Simulation summary

Compound, Symmetry, Theory, Atomic volume [Å³/atom], measured
La3MnSb2O3, P4/nmm, DFT-r2SCAN, 22.5, -
SrSnO3, Imma, r2SCANh, 13.1, SrSnO3 (Pnma): volume = 13.13 Å³/atom (diffraction)